Calculated properties

With PBE, we obtain for Ni2MgGe in Fm-3m (on the lattice of Ni2MgSn) a magnetic moment of 0.00 μB/atom.
With PBE+D3(BJ), we obtain for bismuth selenide (Bi₂Se₃) in Pnma, No. 62 (ε_biax = -4.5% in the (010) plane, all other strains zero) an electron effective mass of 0.22 m_e. When unstrained Bi2Se3 (R-3m) is measured, the electron mass is 0.155 m_e.
With PBE, we obtain for MoCoB in Pnma, No. 62 a lattice constant a of 5.736 Å, a lattice constant b of 3.238 Å and a lattice constant c of 6.601 Å. When it is measured, a = 5.767, b = 3.251, c = 6.649 Å (diffraction, on the paper's own axes).
With PBE+D3(BJ), we obtain for Sn2S3Se in Cm (+1.5% biaxial strain in the (100) plane, other dimensions held) a lowest optical phonon at the zone centre (negative if imaginary) of 65.51 cm⁻¹.
With SevenNet-l3i5 (machine-learned potential), we obtain for cesium lithium tungstate (CsLiWO₄) in F4̄3m, No. 216 a bulk modulus of 31 GPa.
With HSE06@PBE, we obtain for rubidium cadmium chloride (RbCdCl₃) in P6₃mc, No. 186 (in the RbCdBr₃ lattice) (remark: doubtful: the cells may differ in a second way, such as a distortion that only some of them made, so their differences needn't come from the stated change) a theoretical smallest direct gap of 4.917 eV.
Calculations on NbIr in P4/mmm with PBE yield a volume of 16.0 Å³/atom. When it is measured, the volume is 15.68 Å³/atom (diffraction).
With PBE, we obtain for ordered WSe₀.₅Te₁.₅ in P6̄m2, No. 187 (P3m1 chemical order, 0% hetero-pairs) (remark: doubtful: the gap is so narrow that the bands may be inverted) an electron effective mass of 0.46 m_e.
Calculations on GaAl₅PAs₅ in Cm, No. 8 (in the InAl₅PAs₅ lattice) with r2SCAN+D4 yield a hole mass (harmonic mean over directions) of 0.247 m_e.
With PBE, we obtain for InGa5Sc2N8 in P-42m a theoretical smallest direct gap of 2.188 eV.
With MACE-MPA-0 (machine-learned potential), we obtain for delta-Ni₃Sb a formation energy of -0.15 eV/atom. Measurements on Ni3Sb (Pmmn) find a formation enthalpy of -75.3 kJ/mol, or -0.195 eV/atom (δ).
With rev-vdW-DF2, we obtain for Ge₂VSbTe₅ in P3m1, No. 156 ((0001)-plane biaxial strain: -0.8%) a magnetic moment of 0.23 μB/atom.
Calculations on Ga₂AlP₂As in P3m1, No. 156 with GFN1-xTB (tight binding) (remark: without LO-TO splitting) yield a highest zone-center phonon of 375 cm-1.
Calculations on delta′-niobium nitride (NiAs-type starting geometry) with PBE yield a density of 8.124 g/cm³, a mean distance to the nearest neighbour of 2.240 Å, a lattice constant a of 2.934 Å, a lattice constant c of 5.860 Å and a shortest distance from Nb to another atom of 2.240 Å. In the lab, NbN (P63/mmc) shows a = 2.968, c = 5.535 Å (δ (NbN II), hexagonal, X-ray powder diffraction). In the lab, NbN (fcc, Fm-3m) shows a density of 8.4 g/cm³ (298 K).
With PBE, we obtain for InCu₇O₄ in C2/m, No. 12 a hole mass (harmonic mean over directions) of 1.495 m_e.
With PBE, we obtain for Au2CuGe3 in P-3m1 (+1.5% biaxial strain in the (0001) plane, other dimensions held) a mean distance to the nearest neighbour of 2.645 Å, a shortest distance from Ge to its first shell of neighbours of 2.610 Å and a longest distance from Ge to its first shell of neighbours of 2.766 Å.